Calculated properties

LAK run on tellurium dioxide in #46, +3% shear strain between [001] and [100] finished: calculated smallest valence-to-conduction band gap at the same k-point = 3.388 eV [experiment: unstrained TeO2 (alpha-TeO2 (paratellurite), P41212): smallest direct gap = 3.79 eV (powder, diffuse reflectance spectroscopy)]
rVV10 run on C15H26O3S in #1, at 1.5 GPa finished: calculated smallest valence-to-conduction band gap at the same k-point = 4.331 eV